PET-OMAD-S (machine-learned potential) gives BaMgBi2Sb2 (Cm, no. 8) a V/N of 32 Å3/atom.

optB88-vdW predicts that orthorhombic silicon(IV) selenide (Ibam, no. 72) has a V/N of 29 Å3/atom. When it is measured, the volume is 28.25 Å³/atom (diffraction).

PET-OMAD-S (machine-learned potential) gives MgZnSn2O6 (R3, no. 146) a V/N of 11 Å3/atom.

MACE-MPA-0 (machine-learned potential) predicts that indium antimonate (P3121, no. 152) has a V/N of 19 Å3/atom.

PBE predicts that ZrSi2O6 (C222, no. 21) ((010)-plane biaxial strain: +3%) has a V/N of 18 Å3/atom.

PBEsol gives stishovite (SiO2) (P42/mnm) (at 9 GPa) a V/N of 8 Å3/atom. Experimentally, SiO2 (P42/mnm) at ambient pressure has a volume of 7.77 Å³/atom (diffraction).

EAM (force field) gives Ti2TaCo6Al3 (Pmm2, no. 25) ((001)-plane biaxial strain: +1.5%) a V/N of 14 Å3/atom.

PET-OMAD-S (machine-learned potential) predicts that CuAu-ordered copper indium disulfide (P-4m2, no. 115) (under uniaxial strain of -1% in the [100] direction) has a V/N of 21 Å3/atom. Measurements on unstrained CuInS2 (I-42d) find a volume of 21.20 Å³/atom (diffraction).

PBE gives W2CrO9 (Cmmm, no. 65) a V/N of 13 Å3/atom.

LDA gives SrRu2PbO6 (P4/mmm) (at 2 GPa) a V/N of 11 Å3/atom.

PBE predicts that Co2IrSi6 (Immm, no. 71) has a V/N of 14 Å3/atom.

PBE+D3 gives In3GaNAs3 (Pmm2, no. 25) a V/N of 24 Å3/atom.

PBEsol predicts that Y6ScInN8 (R-3m) (-1% biaxial strain in the (10-10) plane) has a V/N of 13 Å3/atom.

PET-OMAD-S (machine-learned potential) gives Ge4S2SeTe (Cm, no. 8) (under uniaxial strain of +3% in the [001] direction) a V/N of 22 Å3/atom.

rigid-ion Morse (force field) gives akimotoite (magnesium metasilicate) a V/N of 9 Å3/atom. Experiment gives it a volume of 8.75 Å³/atom (diffraction).

MACE-MPA-0+D3(BJ) (machine-learned potential) gives K3GaSe3 (P21/c, no. 14) ((010)-plane biaxial strain: -4.5%) a V/N of 29 Å3/atom.